First-principles data

1. Ti3CrCN3 (R3m), neutral N-on-C antisite, 32-atom cell: HSE06 density of states within about 0.4 eV of the Fermi level 0.230 states/eV per atom, spin polarisation near the Fermi level -30.44 %, net spin moment of the cell 8.919 μB, largest spin moment on one atom 2.439 μB
2. Sc$_8$Bi$_3$AsTe$_4$ (R$\bar{3}$m, rhombohedral), neutral Bi-on-Te antisite defect (site 1 of 2), supercell of 32 atoms: PBEsol density of states within about 0.4 eV of the Fermi level 0.499 states/eV per atom
3. Sr$_2$CaMg$_3$, (110)-oriented film, roughly 9 angstroms thick, using the ordered phase's crystallographic axes, outermost calcium atoms replaced by yttrium: PBEsol mean distance to the nearest neighbour 3.383 Å, height between the outermost atoms 5.934 Å, distance from a replaced site to the nearest atom of the rest of the film 3.205 Å
4. CoPdP (P4/nmm, tetragonal), (100) face, 3.6 Å thick film: r2SCAN (remark: doubtful) density of states within about 0.2 eV of the Fermi level 0.664 states/eV per atom
5. CoSnF$_6$ (R$\bar{3}$, rhombohedral): PBEsol volume 13.6 Å³ per atom [experimental value: volume = 13.65 Å³/atom (diffraction)]
6. La8AuZn2 (C2/m), (010) surface, 7.8 Å film: r2SCAN+D3(BJ) work function 3.04 eV
7. LaInO3 (P21/m), (010) surface, 8.2 Å film: HSE06 surface energy 0.85 J/m²
8. MgO2 (Pa-3): ωB97X calculated widest gap near the Fermi level 11.96 eV, calculated gap between filled and empty levels 11.96 eV [experimental value: MgO2 (Pa-3): optical gap = 4.41 eV (nanostructure, UV-Vis absorption)]
9. Hf$_4$CrN$_3$ (P6$_3$/mmc, hexagonal), Ti substituting for Hf (3-fold site), 12.5% Ti substitution: HSE06 net spin moment of the cell 6.127 μB, largest spin moment on one atom 3.546 μB
10. TiTaRuCo (Pmmm): TM density of states within about 0.4 eV of the Fermi level 0.583 states/eV per atom, spin polarisation near the Fermi level 41.44 %, largest spin moment on one atom 1.433 μB
11. Ta$_3$Mo$_{13}$ (Pm$\bar{3}$m, cubic): r2SCAN bulk modulus 261 GPa
12. Rh$_3$Cu$_7$ (C2/m, monoclinic): HSE06 calculated band gap 0.00 eV